Simulation summary

formula  symmetry  case  observed  functional  remark  result
2H-S2W  -  neutral vacant W site (Va_{W}), 24-atom cell  S2W (layered van der Waals crystal, P63/mmc): band gap 1.4 eV (300 K, ionic liquid-gated ambipolar transistor transfer curves)  B3LYP  doubtful  calculated maximum gap around the Fermi energy 0.567 eV; calculated HOMO-LUMO gap 0.567 eV
trigonal Cl6InNiRb  P312  -  -  hybrid DFT (HSE06)  -  calculated VBM–CBM gap 4.63 eV
SnGe7Si4  Pm  neutral Sn interstitial, 24-atom cell, from the pure elements  -  DFT (r2SCAN)  doubtful: the cell, or its vacuum, may be too small for this result  E_f 4.09 eV
orthorhombic Al2As3Sc3Se3  Pmm2  -  -  rMS-RPBEl  -  formation energy from the elements -0.94 eV/atom
hexagonal Al2NiPtTi2 (11-20) surface  P-6m2  8.7 Å film  -  HISS  -  calculated VBM–CBM gap 0.00 eV
monoclinic ordered InGaS2.5Se0.5  C2  -  -  DFT (r2SCAN)  -  effective mass of electrons 0.08 m0
wolframite-type GaTaO4  P2/c  (010) surface, 11.2 Å film  -  hybrid DFT (HSE06)  -  surface energy γ 1.36 J/m^2
cubic Cu2GaZr  Fm-3m  Si at the Ga position (Si_{Ga}), 1 in 8  -  hybrid DFT (HSE06)  -  energy of substitution 0.59 eV